| formula | symmetry | theory | V/N [Å^3/atom] | experiment |
|---|---|---|---|---|
| rock-salt CoO | Fm-3m | revTPSS | 9.4 | volume = 9.65 Å³/atom (diffraction) |
| Ni3Ti-type ZrPd3 | - | MS2 | 15.8 | volume = 15.74 Å³/atom (diffraction) |